When K2NiF4-type NiLa₂O₄ (-1% biaxial strain in the (001) plane) is calculated with MACE-MPA-0 (machine-learned potential), the volume per atom is 13.4 Å^3/atom. In the lab, unstrained NiLa2O4 (I4/mmm) shows a volume of 13.61 Å³/atom (diffraction).
We ran r2SCAN meta-GGA on monoclinic Ag₂Sc₃Si₄ (C2/m, No. 12) and found that its volume per atom is 17.6 Å^3/atom.
We ran rev-vdW-DF2 on GaAlNBi (Pmn21) (+2.4% biaxial strain in the (010) plane) and found that its volume per atom is 20.5 Å^3/atom.
We ran MACE-MPA-0 (machine-learned potential) on D022 VPt3 (I4/mmm) (-1.5% biaxial strain in the (100) plane) and found that its volume per atom is 14.8 Å^3/atom. Experimentally, unstrained VPt3 (I4/mmm) has a volume of 14.58 Å³/atom (diffraction).
We ran GGA-PBEsol on orthorhombic Au₅CaGe₂ (Immm, No. 71) and found that its volume per atom is 19.5 Å^3/atom.
When orthorhombic CuRuMoW (Pmm2, No. 25) (at 7.5 GPa) is calculated with GGA-PBEsol, the volume per atom is 13.6 Å^3/atom.
We ran HSE06+D3 on triclinic C₇H₆N₄Te₃ (P-1, No. 2) and found that its volume per atom is 15.1 Å^3/atom.
When monoclinic ZrNb₄STe₉ (Cm, No. 8) is calculated with r2SCAN+rVV10, the volume per atom is 27.4 Å^3/atom.
We ran r2SCAN+D3(BJ)-ATM on triclinic C₄H₈N₂O₂Se (P-1, No. 2) (+1% biaxial strain in the (010) plane) and found that its volume per atom is 9.8 Å^3/atom.
When monoclinic Al₂WTi₂ (C2/m, No. 12) (at 5 GPa) is calculated with r2SCAN meta-GGA, the volume per atom is 15.4 Å^3/atom.
We ran r2SCAN meta-GGA on orthorhombic Zn₃Cu₄ (Immm, No. 71) (at 5 GPa) and found that its volume per atom is 11.9 Å^3/atom.
When tetragonal Sc₄BP₂ (I4/mmm, No. 139) is calculated with SCAN+rVV10, the volume per atom is 18.5 Å^3/atom.